Calculated properties

r²SCAN run on CoGa2Zr6 [P-62m] finished: rigidity modulus = 56 GPa, Young's modulus E = 145 GPa
HSEsol run on Ag11Al12CuS12Se12 [P1] finished: atomic volume = 22.0 Å³ per atom
r²SCAN run on Ba3O9Sc2W [P-3m1], (10-10) surface plane (remark: with the H2O and NH3 split) finished: adsorption energy difference (H2O minus NH3) at a metal or metalloid cation site = -0.93 eV
a hydrogen-like model (on r2SCAN's band mass) run on Cu3PSe2S2 [Pmn21], Ge on P's site (remark: a hydrogen-like estimate) finished: EA − EV = 0.06 eV, ionisation energy of the defect's deepest level with respect to the closer band edge = 0.06 eV
the RPA on formation and cohesion (on r2SCAN's orbitals) run on CoFeGe4 [I422] finished: atomisation energy per atom within the random phase approximation (RPA) = 3.93 eV per atom
r2SCAN+rVV10 run on ordered In0.75Al0.25Sb [P-43m] finished: E_form = -0.20 eV per atom
r2SCAN+rVV10 run on OsSc2Sn [P4/mmm] finished: E_form = -0.60 eV per atom
r²SCAN run on ordered In0.25Ga1.75Si2O7 [P1] finished: compression modulus = 118 GPa
r2SCAN+rVV10 run on O5Sr2W [Pnma] finished: ρ_calc = 6.76 g/cc, energy relative to competing phases = 15 meV per atom, cohesive energy (E_coh) = 6.33 eV per atom
r²SCAN run on CuKO [Cmcm], neutral O vacancy, O-rich finished: energy of formation = 4.12 eV
r²SCAN run on NiTaV [Amm2] finished: E_form = -0.22 eV per atom
the study of a defect (r2SCAN, against HSE06's band edges) run on β-cadmium diphosphide [P4_32_12], Ag interstitial defect finished: defect formation energy at mid-gap under the most favorable growth conditions = 1.42 eV, interstitial formation energy at mid-gap (elemental reference) = 1.42 eV
HSE06 run on MgPtO3 [R3c] finished: calculated band gap Eg = 2.82 eV
r2SCAN+rVV10 run on lithium aluminum diselenide (LiAlSe2) [I-42d] finished: magnetic moment = 0.00 μ_B/atom
r²SCAN run on Ir16SbSi15 [Cm] finished: magnetic moment = 0.00 μ_B/atom
r²SCAN run on C2GaHf3 [P6_3/mmc], (0001) surface plane finished: surface energy per unit area = 2.23 J m-2
r²SCAN run on Sn3ZnZr5 [P6_3/mcm], (11-22) surface plane finished: surface energy per unit area = 1.61 J m-2
r²SCAN run on In3Rh2 [P-3m1] finished: E_form = -0.46 eV per atom
r2SCAN+rVV10 run on Hf3N [R-3c] finished: rigidity modulus = 90 GPa, Young's modulus E = 228 GPa
r²SCAN run on MgS3Zn2 [Cmc2_1] finished: calculated Eg^dir = 3.25 eV
HSE06 run on β-trisilicon tetranitride finished: magnetic moment = 0.00 μ_B/atom
r2SCAN+U+rVV10 run on Ba2CuF6 [Cmce], (101) surface plane finished: surface energy per unit area = 0.68 J m-2
r2SCAN+rVV10 run on scandium digermanide (ScGe2) [Cmcm], (131) surface plane finished: surface energy per unit area = 1.34 J m-2
r2SCAN+rVV10 run on Y5Te4Se [I4/m] finished: rigidity modulus = 28 GPa, Young's modulus E = 75 GPa
r²SCAN run on Ga2Mg3S6 [R3] finished: compression modulus = 42 GPa
r²SCAN run on silver orthomolybdate (Ag2MoO4) [P-1] finished: rigidity modulus = 15 GPa, Young's modulus E = 41 GPa
r2SCAN+rVV10 run on bismuth orthotantalate (BiTaO4) [Pbcn] finished: calculated Eg^dir = 3.42 eV; vs experimental value: BiTaO4 (P-1): band gap = 2.77 eV (powder, UV-visible diffuse reflectance)
r²SCAN run on Nb9O25V [I-4], neutral O vacancy finished: total magnetic moment change ΔM upon vacancy formation = 0.41 Bohr magnetons
HSE06 run on AgIn3Sb2Te2 [P-4m2] finished: calculated Eg^dir = 0.41 eV, calculated fundamental gap including spin–orbit effects = 0.18 eV, ρ_calc = 5.69 g/cc, energy relative to competing phases = 7 meV per atom
r2SCAN+rVV10 run on AgS2Yb [I4_1/amd] finished: ρ_calc = 6.95 g/cc, energy relative to competing phases = -22 meV per atom, cohesive energy (E_coh) = 4.29 eV per atom
HSEsol run on magnesium germanium diarsenide (MgGeAs2) [I-42d] finished: calculated Eg^dir = 1.57 eV, ρ_calc = 4.24 g/cc, energy relative to competing phases = 12 meV per atom
r²SCAN run on MnPd7 [Fm-3m] finished: atomic volume = 14.9 Å³ per atom